Calculated properties

YAlCO (R-3m) by SevenNet-0 (machine-learned potential) => C<sub>44</sub> 77.47 GPa, ν<sub>H</sub> 0.290, longitudinal wave velocity of the polycrystalline aggregate 7.405 km/s, speed of sound (shear waves, polycrystal) 4.030 km/s, θ<sub>D</sub> from the mean sound velocity 561.4 K
In<sub>3</sub>Al<sub>4</sub>P<sub>4</sub>Sb<sub>3</sub> (R3m, No. 160) by PBEsol => atomic volume 26 Å3/atom
KLiCdSe<sub>2</sub> (C2/m, No. 12) by r2SCAN50+SOC => theoretical E<sub>g</sub> (direct) 4.707 eV
AgAuS (Ima2, No. 46) by r2SCAN+D3(BJ) => onset of the high-absorption region (α ≥ 10/μm) 1.665 eV, optical reflectivity at a wavelength of 589 nm 31.44 %, 589 nm refractive index 3.346, extinction coefficient k at 589 nm 0.795, 193 nm refractive index 1.653, extinction coefficient k at 193 nm 1.573
Ti<sub>3</sub>Co<sub>2</sub>RuSi<sub>3</sub> (Amm2, No. 38) by WC (remark: doubtful: the average over energy may be far from the value at the Fermi level itself, and can even change the other way) => density of states N(E) averaged over approximately E<sub>F</sub> ± 0.2 eV 0.611 states/eV per atom
MgIn2SnN4 (I-42m), on the lattice of MgIn2GeN4 by r2SCAN => average nearest-neighbour interatomic distance 2.048 Å, Sn-site bond length averaged over the 4 nearest neighbours 2.035 Å
ZnPo (P6<sub>3</sub>mc, No. 186) by r2SCAN => atomic volume 32 Å3/atom [lab value: ZnPo (F-43m): volume = 31.39 Å³/atom (diffraction)]
Te<sub>2</sub>PtS<sub>6</sub> (C2/m, No. 12), +1.5% uniaxial strain along [010], other dimensions held by optPBE-vdW => theoretical band-gap energy 0.6 eV
As<sub>2</sub>SeO<sub>6</sub> (Ccce, No. 68) by PBEsol => atomic volume 11 Å3/atom
CdHfO3 (R-3), on the lattice of ZnHfO3 by HSE06+BSE => refractive index at 589 nm including excitonic effects 2.168
SnPb<sub>2</sub>TeO<sub>4</sub>Br<sub>2</sub> (Amm2, No. 38), +1.2% biaxial strain in the (100) plane by HSE06 => CBM effective mass 0.33 m_0
VSnS<sub>2</sub>Se<sub>2</sub> (Pm, No. 6) by rev-vdW-DF2 => atomic volume 22 Å3/atom